Crystal & Symmetry & System & Method & Remark & Result & observed \\
\hline
Er4Mg3Si2 & P2/m & (001) surface & DFT (r2SCAN) & - & work function 3.50 eV & - \\
Ba3Cd4O7 (1 0 2) surface & C2/m & - & DFT (r2SCAN) & - & surface energy per unit area 0.74 J m-2 & - \\
BaMg6Al6Ti2O20 & R-3 & gap: HSE06, wavelength: 589, thickness: 500 & an independent-particle absorption spectrum (r2SCAN+U, shifted to HSE06's gap) & - & calculated blueshift of the optical absorption onset from the electronic band gap 0.07 eV; real part of the complex refractive index at 589 nm 1.84; birefringence Δn at 589 nm 0.038 & - \\
RuIr3Zn12 & P-6m2 & - & DFT (r2SCAN) & - & crystallographic density Dx 11.19 g/cc; ΔE vs. competing phases 45 meV per atom; E_coh 3.04 eV/atom; total density of states (TDOS) at EF 0.36 per eV per atom & - \\
CaMgS2 & Pmma & - & DFT (r2SCAN) & - & volume per atom 20.3 Å3/atom & - \\
ordered In0.75Al0.25Sb & P-43m & - & r2SCAN+rVV10 & - & calculated band gap Eg 0.59 eV & - \\
MgSnN2 & Pna21 & - & DFT (r2SCAN) & - & net magnetic moment μ 0.00 Bohr magnetons per atom & - \\
CaLaAl & P63/mmc & - & DFT (r2SCAN) & - & formation enthalpy -0.33 eV/atom & - \\
FeB3 & P-6m2 & - & DFT (r2SCAN) & - & net magnetic moment μ 0.37 Bohr magnetons per atom & - \\
AlP & P42/mnm & - & r2SCAN+rVV10 & - & crystallographic density Dx 2.25 g/cc; ΔE vs. competing phases 77 meV per atom; E_coh 4.30 eV/atom & AlP (cubic, F-43m): density 2.4 g/cm³ (300 K); AlP (zincblende, F-43m): cohesive energy 4.21 eV per atom \\
Rb3Ti8N12 & P2/m & - & DFT (r2SCAN) & - & volume per atom 12.8 Å3/atom & - \\
CsGaSb4 & Pnma & - & hybrid DFT (HSE06) & - & calculated smallest direct band-gap energy Eg,dir 0.88 eV; calculated band-gap energy (incl. SOC) 0.76 eV & - \\
ordered Sr0.75Ca0.25O & Pm-3m & - & hybrid DFT (HSE06) & - & calculated smallest direct band-gap energy Eg,dir 4.86 eV; calculated band-gap energy (incl. SOC) 4.83 eV & - \\
CaSiN2 & P212121 & - & an estimate of Ce³⁺'s light (r2SCAN+U ΔSCF and a learned potential's force constants) & - & estimated ΔE_Stokes(Ce³⁺) 0.26 eV; estimated spectral width of each of the two luminescence bands of trivalent cerium at 300 K 209 meV & - \\
ordered Co3Ge0.5Si0.5 & P4/mmm & - & DFT (r2SCAN) & - & net magnetic moment μ 1.11 Bohr magnetons per atom & - \\
Ag2BiCl2F3 & P-1 & lead dopant on a bismuth site & r2SCAN, against HSE06's band edges & relaxed again to a c axis 7% shorter than its try's & EA − EV of the dopant 0.99 eV; depth of the deepest CTL from the closest band edge 0.99 eV & - \\
Sr3Cl2F4 & I4/mmm & - & a hybrid's calculation of manganese's light (HSE06 ΔSCF on r2SCAN+U's structure, scaled to measurement) & - & photon energy of Mn(II) emission 2.48 eV & - \\
Ti2RuIr2GeSi & Cc & - & DFT (r2SCAN) & - & formation enthalpy -0.89 eV/atom & - \\
Zr2VAl3 (1 1 1) surface & P4/mmm & - & DFT (r2SCAN) & - & work function 3.77 eV & - \\
ZrMoO5 (1 0 0) surface & C2/c & - & DFT (r2SCAN) & - & ionization potential 7.55 eV & - \\
TaPt & P4/nmm & - & DFT (r2SCAN) & - & formation enthalpy -0.68 eV/atom & - \\
SbB5As4O20 & I-4 & neutral O vacancy, O-rich & DFT (r2SCAN) & - & energy of formation 2.06 eV & - \\
Si13Se2 & P-4m2 & - & r2SCAN+rVV10 & - & crystallographic density Dx 2.73 g/cc; ΔE vs. competing phases 39 meV per atom; E_coh 4.60 eV/atom & - \\
GeNb4Se8 & R3m & - & r2SCAN+rVV10 & the magnetic order is undecided & net magnetic moment μ 0.00 Bohr magnetons per atom & - \\
Co2MnAl & Fm-3m & - & DFT (r2SCAN) & - & formation enthalpy -0.36 eV/atom & Co2MnAl (alloy, Pm-3m): formation enthalpy -110.4 kJ/mol (298 K, high-temperature direct synthesis calorimetry) \\
Mn2In2Ti4N5 & P-3m1 & - & DFT (r2SCAN) & - & modulus of rigidity 81 GPa; Young's modulus 202 GPa & - \\
Rb3Al3TiO8 & Pnma & - & r2SCAN+rVV10 & - & crystallographic density Dx 3.42 g/cc; ΔE vs. competing phases 6 meV per atom; E_coh 5.72 eV/atom & - \\
monoclinic MoO2 & P21/c & - & DFT (r2SCAN) & - & K0 279 GPa & - \\
Sc2Ru3Sn2 & I4/mmm & - & DFT (r2SCAN) & - & net magnetic moment μ 0.00 Bohr magnetons per atom & - \\
RaGe3 & P63/mmc & - & r2SCAN+rVV10 & - & K0 38 GPa & - \\
full-Heusler Fe2VAl & - & - & DFT (r2SCAN) & - & crystallographic density Dx 6.96 g/cc; ΔE vs. competing phases -43 meV per atom; E_coh 4.66 eV/atom & - \\
KB4N4 & P-6m2 & - & r2SCAN+rVV10 & - & crystallographic density Dx 1.43 g/cc; ΔE vs. competing phases 54 meV per atom; E_coh 6.23 eV/atom; total density of states (TDOS) at EF 0.10 per eV per atom & - \\